According to PBEsol, Al1 Ga1 Sb2 (P-4m2) has a calculated largest energy gap near the Fermi level of 0.617 eV and a calculated energy gap between occupied and unoccupied states of 0.617 eV.

According to HSE06, a neutral S monovacancy (site 2 of 5) in Hg2 S5 Se3 Zn6 (R3m) (48 atoms per supercell) has a calculated largest energy gap near the Fermi level of 0.904 eV and a calculated energy gap between occupied and unoccupied states of 0.904 eV.

According to HSE06, Ga on the Pd site in Cs2 Pd1 Te2 (Pbam) (1 out of 8) has a calculated largest energy gap near the Fermi level of 1.579 eV and a calculated energy gap between occupied and unoccupied states of 0.000 eV.

According to GW (G0W0 from r2SCAN), stannite-type Cu2CdGeTe4 (remark: doubtful) has a calculated largest energy gap near the Fermi level of 0.285 eV.

According to evGW0@r2SCAN, Cl6 Cs1 Sb1 (R-3) (remark: doubtful) has a calculated largest energy gap near the Fermi level of 5.193 eV.

At the LDA+U level, F4 O1 U1 (R3m) shows a calculated largest energy gap near the Fermi level of 3.655 eV and a calculated energy gap between occupied and unoccupied states of 3.655 eV.

According to MN12-SX, Sb substituting for P (next to 4 Al) in GaAl2P3 (P63mc) (1 in 18) has a calculated largest energy gap near the Fermi level of 1.974 eV and a calculated energy gap between occupied and unoccupied states of 1.974 eV.

At the HSE06 level, Co on the Cu site in Al1 Cu1 S2 (P-4m2) (1 out of 16) shows a calculated largest energy gap near the Fermi level of 1.889 eV, a calculated energy gap between occupied and unoccupied states of 1.889 eV, a total magnetic moment per cell of 2 Bohr magnetons and a maximum atom-resolved spin moment of 1.843 Bohr magnetons. When undoped Al1 Cu1 S2 (chalcopyrite) is measured, the band gap is 3.5 eV (approximate).

According to SCAN+rVV10, Zn3InAlSe6 (R3) has a calculated largest energy gap near the Fermi level of 1.728 eV and a calculated energy gap between occupied and unoccupied states of 1.728 eV.

According to LC-ωPBE, a neutral Ga monovacancy (site 2 of 2) in Ba1 Ga2 Se6 Si1 (P1) (30 atoms per supercell) (remark: doubtful) has a calculated largest energy gap near the Fermi level of 6.039 eV. When undoped Ba1 Ga2 Se6 Si1 (trigonal, R3) is measured, the band gap is 2.88 eV.

At the PBEsol+D3(BJ) level, Te substituting for Se (site 5 of 6) in Sn2SSe3 (P1) (1 in 12) shows a calculated largest energy gap near the Fermi level of 0.380 eV and a calculated energy gap between occupied and unoccupied states of 0.380 eV.

At the PBEsol level, a neutral Cd monovacancy (site 2 of 2) in Cd1 S2 Zn1 (Pmm2) (24 atoms per supercell) shows a calculated largest energy gap near the Fermi level of 1.393 eV and a calculated energy gap between occupied and unoccupied states of 0.000 eV.

According to HISS, Br1 Cl3 W1 (C2/m) (remark: doubtful) has a calculated largest energy gap near the Fermi level of 1.388 eV.

According to DD-RSH-CAM, In4 N5 Sc1 (Cm) has a calculated largest energy gap near the Fermi level of 1.495 eV and a calculated energy gap between occupied and unoccupied states of 1.495 eV.

According to HSE06, Cd on the Ga site (4-fold site) in Al4 Ga2 N3 P3 (Cm) (1 out of 4) has a calculated largest energy gap near the Fermi level of 0.416 eV and a calculated energy gap between occupied and unoccupied states of 0.000 eV.

At the DD-r2SCANH level, CdZn4O5 (I-4m2) shows a calculated largest energy gap near the Fermi level of 2.358 eV and a calculated energy gap between occupied and unoccupied states of 2.358 eV.

At the evGW0@r2SCAN level, P on the Bi site in Bi2 Ge1 Te4 (R-3m) (1 out of 8) shows a calculated largest energy gap near the Fermi level of 0.727 eV and a calculated energy gap between occupied and unoccupied states of 0.727 eV. In experiments on undoped Bi2 Ge1 Te4 (R-3m), the band gap is 0.18 eV.

According to r2SCAN, Se substituting for O (5-fold site) in Cd2SnO4 (Pbam) (1 in 16) has a calculated largest energy gap near the Fermi level of 0.545 eV and a calculated energy gap between occupied and unoccupied states of 0.545 eV.

According to HSE06, a neutral S monovacancy (site 2 of 2) in Cd6 S2 Se1 Te3 (P3m1) (36 atoms per supercell) has a calculated largest energy gap near the Fermi level of 0.989 eV and a calculated energy gap between occupied and unoccupied states of 0.989 eV.

According to HSE06, Ru on the Ta site in M'-type YTaO4 (1 out of 4) has a calculated largest energy gap near the Fermi level of 2.584 eV, a calculated energy gap between occupied and unoccupied states of 2.584 eV, a total magnetic moment per cell of 3 Bohr magnetons and a maximum atom-resolved spin moment of 2.057 Bohr magnetons. When YTaO4 (P2/c) is measured, the optical gap is 5.1 eV (at an unstated temperature, from absorption and luminescence, on a powder).

According to HSEsol, Co on the Si site in Zn2SiO4-V (Imma) (1 out of 4) (remark: doubtful) has a calculated largest energy gap near the Fermi level of 1.615 eV. Experiment gives undoped Zn2SiO4 (willemite, R-3) a band gap of 5.4 eV.

According to MVS, a neutral S antisite on the Te site (site 3 of 4) in Ge4 S3 Sn3 Te4 (Cm) (42 atoms per supercell) has a calculated largest energy gap near the Fermi level of 0.552 eV and a calculated energy gap between occupied and unoccupied states of 0.552 eV.

At the MVS level, Br on the S site (next to 2 Ag and 2 Pt) in Ag1 Pt2 S4 (P2/m) (1 out of 16) shows a calculated largest energy gap near the Fermi level of 0.443 eV and a calculated energy gap between occupied and unoccupied states of 0.000 eV.

According to r2SCAN, a neutral La vacancy in La2ZnCrO6 (R-3) (40-atom cell) (remark: doubtful: the run may have ended in a false, metastable or unconverged electronic or spin state) has a calculated largest energy gap near the Fermi level of 0.566 eV and a calculated energy gap between occupied and unoccupied states of 0.000 eV.